Computed values

PBEsol predicts that Ba2Rh2Zn (space group R-3m) has a lowest optical phonon at the zone centre (negative if imaginary) of 27.26 cm⁻¹.
PBEsol gives AlNiHf$_{4}$ (space group I422) a bulk modulus of 128 GPa.
PBEsol gives ordered W$_{1.5}$Mo$_{1.5}$Ru (space group P$\bar{4}$m2) a lowest optical phonon at the zone centre (negative if imaginary) of 92.58 cm⁻¹.
optPBE-vdW predicts that Ti$_{3}$Ge (space group Pm$\bar{3}$m) has a formation energy of -0.38 eV/atom.
r²SCAN+SOC gives ordered In$_{0.8}$Ga$_{0.2}$P$_{0.8}$Sb$_{0.2}$ (space group Imm2) (under 3 GPa pressure) a volume of 25.2 Å³/atom.
PBEsol predicts that ZnCoBa$_{2}$O$_{2}$Se$_{2}$ (space group P3m1) (remark: not the ground state) has a bulk modulus of 59 GPa.
HISS gives AsRhF$_{6}$ (space group R$\bar{3}$) a calculated band gap of 4.29 eV.
PBEsol+D3 predicts that AgRbH$_{2}$Br$_{4}$ (space group I222) (remark: doubtful) has a hole mass (harmonic mean over directions) of 1.529 m_e.
PET-OMat-S+D3(BJ) (machine-learned potential) gives ordered Ga$_{0.8}$Al$_{0.2}$N (space group I$\bar{4}$m2) a volume of 11.3 Å³/atom.
r²SCAN gives MgSc$_{3}$O (space group Pm$\bar{3}$m) a formation energy of -1.35 eV/atom.
r²SCAN+rVV10 gives PbSrSO$_{6}$ (space group P312) a calculated band gap of 1.94 eV.
PBEsol gives ordered Ba$_{0.5}$Sr$_{0.5}$SnS$_{3}$ (space group Amm2) a density of 4.691 g/cm³, a mean distance to the nearest neighbour of 2.665 Å, a lattice constant a of 9.672 Å, a lattice constant b of 3.833 Å, a lattice constant c of 12.50 Å and a mean distance from the S site to its 2 nearest neighbours of 2.591 Å.
N12 gives Cu2InGaSe4 (space group I-42m) a calculated band gap of 0.00 eV.
r²SCAN predicts that RuSrBa$_{2}$S$_{6}$ (space group R$\bar{3}$) (remark: not the ground state; doubtful; without LO-TO splitting) has a highest zone-center phonon frequency of 378 cm-1.
LDA+SOC gives Ru3Al2Si (space group P4/mmm) a density of states within about 0.2 eV of the Fermi level of 0.595 states/eV per atom.
MACE-MPA-0 (machine-learned potential) predicts that HfTi$_{3}$CN$_{3}$ (space group P4mm) has a lowest optical phonon at the zone centre (negative if imaginary) of 120.6 cm⁻¹.
r²SCAN predicts that Pb$_{3}$SSe$_{2}$ (space group P$\bar{3}$m1) (remark: doubtful) has a mean electron effective mass of 0.15 m_e.
r²SCAN gives ordered Fe$_{2}$Sb$_{0.5}$As$_{0.5}$ (space group Imma) (remark: without LO-TO splitting) a highest zone-center phonon frequency of 302 cm-1.
HSE06 gives ordered Ga$_{0.5}$Al$_{0.5}$P$_{0.75}$Sb$_{0.25}$ (space group R3m) ([0001], [1$\bar{1}$00] shear strain component = +2.25%) a lowest optical phonon at the zone centre (negative if imaginary) of 52.23 cm⁻¹.
HSE06 predicts that ordered Cd$_{0.5}$Hg$_{0.5}$Se$_{0.5}$Te$_{0.5}$ (space group Pm) has a mean electron effective mass of 0.05 m_e.
MACE-MPA-0 (machine-learned potential) predicts that AlB2-type CrB2 (space group P6/mmm) (+1.5% biaxial strain in the (11-20) plane) has a volume of 7.7 Å³/atom. As measured, unstrained CrB2 (P6/mmm) has a volume of 7.82 Å³/atom (diffraction).
HSE06 gives V$_{2}$Ta$_{3}$ (space group I4/mmm) a density of states within about 0.2 eV of the Fermi level of 1.258 states/eV per atom.
PET-OMAD-S (machine-learned potential) predicts that ZnGaYLa (space group F$\bar{4}$3m) has a shear modulus (Hill average) of 25.53 GPa, a Young's modulus (Hill average) of 67.04 GPa, an elastic constant C11 of 76.68 GPa, an elastic constant C12 of 51.39 GPa, an elastic constant C44 of 40.71 GPa and a Poisson's ratio (Hill average) of 0.313.
r²SCAN predicts that LaScTe (space group P4/nmm) has a volume of 28.1 Å³/atom.
HSE06 predicts that VAg$_{3}$S$_{2}$Se$_{2}$ (space group Cmm2) has a calculated band gap of 1.60 eV.
LDA predicts that GaInAlBAs$_{4}$ (space group Pm) (remark: without LO-TO splitting) has a highest zone-center phonon frequency of 577 cm-1.
PBEsol gives CuBa$_{2}$LiSb$_{2}$ (space group P$\bar{6}$m2) (remark: doubtful: the gap is so narrow that the bands may be inverted) a hole mass (harmonic mean over directions) of 0.124 m_e.
PET-OMAD-S (machine-learned potential) gives NbLaSi$_{3}$ (space group P6$_{3}$/mmc) a shear modulus (Hill average) of 67.46 GPa, a Young's modulus (Hill average) of 170.2 GPa, an elastic constant C11 of 231.2 GPa, an elastic constant C12 of 90.71 GPa, an elastic constant C13 of 56.13 GPa and an elastic constant C33 of 209.6 GPa.
PBEsol+D3 gives Al$_{2}$GaZnIn (space group I4mm) a volume of 18.4 Å³/atom.
rMS-RPBEl predicts that GaCuRhTi (space group F$\bar{4}$3m) ((111) biaxial strain, ε = +2.4%) has a volume of 14.4 Å³/atom.
r²SCAN predicts that ordered Al$_{0.25}$In$_{0.75}$P$_{0.75}$Sb$_{0.25}$ (space group Pm) (under uniaxial strain of -1.2% in the [100] direction) has a volume of 26.3 Å³/atom.
r²SCAN+rVV10 predicts that Zn$_{3}$CoMg$_{2}$ (space group R$\bar{3}$m) has a density of states within about 0.4 eV of the Fermi level of 0.439 states/eV per atom.